DFT results

crystal, space group, case, observed, method, remark, result
1T-hafnium(IV) selenide, P-3m1, (0001) plane strained biaxially by -4.5%, -, PBE+D3(BJ), without LO-TO splitting, highest Γ-point phonon frequency 237 cm⁻¹
SnSi3C, C2/m, -, -, DFT (PBE), -, lattice constant a 11.57 angstrom; cell length b 3.236 angstrom; unit-cell parameter c 10.28 angstrom; density 4.122 g/cc; average nearest-neighbour interatomic distance 2.113 angstrom; angle β between the conventional lattice vectors a and c 115.9 degrees
Ni2GeSi, P2_1/m, at a pressure of 4 GPa, -, r2SCAN meta-GGA, -, DOS at EF 0.242 states/eV per atom
cubic germanium(II) telluride, -, -, -, LDA (VWN)+SOC, doubtful: the gap is so narrow that the bands may be crossed or inverted, computed min. direct gap 0.094 eV
yttrium monoaluminate, R32, -1.2% axial strain in the [1-100] direction, unstrained YAlO3 (P63/mmc): volume 12.34 Å³/atom (diffraction), DFT (PBEsol), -, average volume per atom 11.3 Å³ per atom
Pr3Fe6Zn2, Im-3m, -, -, DFT (PBE), -, average volume per atom 17.5 Å³ per atom
TiGe3O6, P4/mmm, -, -, DFT-LDA, -, me* 0.25 m0
aluminium oxide, R-3, -1% axial strain in the [0001] direction, "unstrained Al2O3 (corundum, R-3c): size of the birefringence 0.008 (ruby and sapphire varieties); unstrained Al2O3 (phase not stated): electronic permittivity 3.1 (square of refractive index); unstrained Al2O3 (sapphire, R-3c): refractive index 1.762 (mean index)", DFT (PBEsol), -, lowest Γ-point phonon frequency excluding acoustic modes (imaginary reported as negative) 279.9 cm⁻¹; mean electronic dielectric constant ε∞ 3.166; directionally averaged long-wavelength refractive index 1.779; refractive index difference ne − no -0.045
PdPtW6, P4/mmm, -, -, EAM (force field), -, average volume per atom 17.4 Å³ per atom
Ti3Hf, Imm2, +2.4% axial strain in the [100] direction, -, r2SCAN meta-GGA, -, density of electronic states g(E) within roughly 0.2 eV on either side of the Fermi level 0.946 states/eV per atom; average Fermi velocity 2.975 10⁵ m/s
Re2S3Te, Imm2, -, -, DFT-LDA, -, density of electronic states g(E) within roughly 0.4 eV on either side of the Fermi level 0.451 states/eV per atom
HfSSe, P3m1, +0.75% axial strain in the [1-100] direction, -, rev-vdW-DF2, without LO-TO splitting, highest Γ-point phonon frequency 300 cm⁻¹
In2AgPdBa, I4mm, -, -, DFT (PBEsol), -, density of electronic states g(E) within roughly 0.2 eV on either side of the Fermi level 0.591 states/eV per atom
NbTaLi2Se6, R3, -, -, MACE-MPA-0 (machine-learned potential), -, E_f -0.81 eV/atom
Bi2Te2S, -, "nanosheet, uniaxial Δa/a0 = +2.4%, with a the shortest lattice vector", -, HSE06 hybrid DFT, -, computed band-gap energy 1.36 eV
GaIn2ScN4, Cmmm, -, -, CHGNet 0.3.0+D3(BJ) (machine-learned potential), -, average volume per atom 11.6 Å³ per atom